Simulation summary

As measured, unstrained In2O3 (Ia-3) has a band gap of 2.6 eV. c-diindium trioxide ((111)-plane biaxial strain: -1.5%) was studied in DD-r²SCANH, where its calculated band gap equals 3.62 eV.
As measured, YCo4Ga (alloy, P6/mmm) has a saturation moment per atom of 0.7167 μB (4 K, magnetisation to 9 T). YCo4Ga intermetallic (F-43m) was studied in HSE06 hybrid DFT, where its net spin moment equals 1.21 μB per atom.
Within BEEF-vdW, Hf2PdCu2 intermetallic (I4/mmm) is found to have an average volume per atom of 16.7 A^3/atom.
In the lab, BaZnO2 (P3121) at ambient pressure shows a volume of 16.84 Å³/atom (diffraction). barium zinc oxide (BaZnO2) (R-3m) (P = 3 GPa) was studied in DFT (PBEsol), where its average volume per atom equals 20.6 A^3/atom.
Within PET-OMAD-S (machine-learned potential), Zn2HgAsI3 (Pm) ((010)-plane biaxial strain: +2.4%) is found to have a minimum optical phonon frequency ω_min at the Γ point (imaginary modes negative) of 23.87 cm-1.
Within rev-vdW-DF2, Ba4As2HBr (R-3m) is found to have an E_form of -1.29 eV atom⁻¹.
BaTeSeS (Pmm2) was studied in mBEEF (remark: doubtful: the cell and its end members may not have kept one structure), where its ΔH_mix relative to BaTeSe2 (P4mm) and BaTeS2 (P4mm) equals 11.77 meV atom⁻¹.
the radium strontium bromide RaSrBr4 (R-3m) ((0001)-plane biaxial strain: +2%) was studied in M08-SO, where its calculated band gap equals 6.29 eV.
Within r2SCAN meta-GGA, Ba3Mg2Zn intermetallic (P4/mmm) is found to have a ρλ figure of merit for c-axis transport of 21.03 10⁻¹⁶ Ω m².
Within MS0, the titanium gold chloride TiAuCl6 (P-1) is found to have a net spin moment of 0.12 μB per atom.
Within DFT (PBEsol), Sr2Se5S (P1) is found to have an average volume per atom of 27.0 A^3/atom.
LaNaOTe (P4/nmm) was studied in BEEF-vdW, where its me* equals 1.32 m₀.
Within HSE06 hybrid DFT, NaSr2O6I (Fm-3m) is found to have a calculated band gap of 4.78 eV.
Al4P3As (R3m) (at 2 GPa) was studied in DFT (PBEsol) (remark: without LO-TO splitting), where its maximum zone-center phonon frequency (no LO-TO splitting) equals 465 cm-1.
the scandium bismuth sulfide ScBiS2 (P1) was studied in r2SCAN meta-GGA, where its calculated Eg^dir equals 0.886 eV.
YMoGa intermetallic (P4/nmm) was studied in SevenNet-l3i5 (machine-learned potential) (remark: doubtful: it relaxed to a cell whose proportions differ from the given one's by over 8%; without LO-TO splitting), where its maximum zone-center phonon frequency (no LO-TO splitting) equals 237 cm-1.
Within r²SCAN+SOC, Y10PN (P2/m) is found to have a calculated band gap of 0.00 eV.
YGaV2O8 (I-4) was studied in HSEsol, where its calculated Eg^dir equals 3.312 eV.
Li2Ca4PNSe2 (I4/mmm) was studied in AM05 (remark: doubtful), where its mean high-frequency relative permittivity equals 7.027 and its polarization-averaged long-wavelength refractive index equals 2.651.
Within r2SCAN meta-GGA, Ta2NbIr (P4/mmm) is found to have a calculated band gap of 0.00 eV.
Within DFT (PBEsol), the magnesium mercury oxide Mg3HgO4 (C2/m) is found to have a transverse wave speed cT in a polycrystalline solid of 3.010 km/s and a Debye temperature from elastic constants of 455.2 K.
Within DFT (PBEsol), Ta2WCu (Fm-3m) is found to have an elastic constant C44 of 99.92 GPa, a VRH Poisson's ratio of 0.368, a vL (polycrystal) of 4.420 km/s, a transverse wave speed cT in a polycrystalline solid of 2.023 km/s and a Debye temperature from elastic constants of 270.3 K.
CsCl3 (R-3m) was studied in MACE-MPA-0 (machine-learned potential), where its minimum optical phonon frequency ω_min at the Γ point (imaginary modes negative) equals 52.89 cm-1.
Ca4AsP11 (P1) was studied in MACE-MPA-0 (machine-learned potential), where its average volume per atom equals 22.7 A^3/atom.
In experiments on unstrained Mn3Si (DO3, Fm-3m), the ordered moment is 0.19 μB (for Mn, A,C site). Mn3Si (P63/mmc) (on the lattice of Mn3Ge) was studied in r2SCAN meta-GGA, where its mean density of states in a window of roughly ±0.2 eV centred on EF equals 0.689 states/eV per atom, its near-EF spin polarization equals -27.45 % and its maximum spin magnetic moment on a single atom equals 3.563 Bohr magnetons.
SrSnCl6 (Fm-3m) was studied in HSE06 hybrid DFT, where its calculated band gap equals 3.52 eV.
Zr4GaC2P (P-6m2) was studied in r2SCAN meta-GGA, where its E_form equals -1.06 eV atom⁻¹.
Within DFT (PBEsol), Sr2CaPbTe4 (P2/m) is found to have an εs of 17.0.
Within rMS-RPBEl, KClF6 (R-3) (remark: doubtful) is found to have an E_form of -0.99 eV atom⁻¹.
Y2GeO5 (Cmc21) (+2% biaxial strain in the (001) plane) was studied in SCAN0, where its calculated band gap equals 4.76 eV.
the potassium cadmium indium selenide KCd2InSe4 (I-42m) was studied in sX-LDA, where its calculated band gap equals 1.43 eV.
Within WC, the scandium indium nitride ScInN2 (R-3m) is found to have an E_form of -1.16 eV atom⁻¹.